Simulation summary

1. In2Ga2As3Sb (space group P3m1), +0.5% biaxial strain in the (0001) plane: GFN1-xTB (tight binding) cell volume per atom 26.8 A^3/atom
2. orthorhombic In2TeS (space group No. 31): TASK hole conductivity effective mass (directional harmonic mean) 0.573 m_e
3. tetragonal MoRu5Si4 (space group No. 123): BEEF-vdW (remark: doubtful) density of states within about 0.2 eV of the Fermi energy 0.280 states/eV per atom
4. rhombohedral H4GeNCl3 (space group No. 146), at p = 2 GPa: vdW-DF2 (remark: without LO-TO splitting) top zone-centre optical mode 3280 cm^-1
5. triclinic Li2Ca2Br5Cl (space group No. 1): HSE cell volume per atom 27.6 A^3/atom
6. orthorhombic SrCaCdAsSb (space group No. 36): LDA (remark: doubtful: it includes the strain energy of another functional's geometry) E_form -0.93 eV/atom
7. cubic Pd3Ag (space group No. 221), -0.75% (001) biaxial strain: HSE calculated energy gap 0.00 eV
8. YInCu2O4 (space group R-3m), 2 + 2 superlattice: GW (G0W0 from PBEsol) calculated energy gap 1.56 eV
9. In2O3 (space group C2/m): HSE calculated Eg^dir 2.592 eV [measured: In2O3 (bixbyite, Ia-3): band gap 2.9 eV]
10. triclinic C2FNO (space group No. 2): WC calculated Eg^dir 4.199 eV
11. NbB4 (space group P63/mmc): r²SCAN B0 254 GPa
12. hexagonal Ti3Pt (space group No. 194): GGA-PBEsol E_form -0.50 eV/atom
13. tetragonal In2AsN (space group No. 123), at p = 2 GPa: GGA-PBEsol cell volume per atom 17.6 A^3/atom
14. cubic iron germanide (space group No. 221): vdW-DF2 cell volume per atom 13.2 A^3/atom [measured: FeGe (P213): volume 12.89 Å³/atom (diffraction)]
15. triclinic Si3GeTe4I4 (space group No. 1), -2.25% biaxial (010) strain at constant perpendicular cell length: HSE06+D3(BJ) calculated Eg^dir 1.316 eV, E(ε) − E(0) 5.045 meV per atom, average in-plane stress (σxx + σyy)/2 (tensile > 0) -1.189 GPa
16. orthorhombic ruthenium diboride (space group No. 59): HSE softest optical mode frequency at q = 0 (negative if unstable) 151.0 cm^-1